DFT results

Compound; Space group; expt.; Functional; Lattice constant a [Å]
FeSi-type ruthenium monosilicide; P213; a = 4.706 Å; DFT (PBEsol); 4.690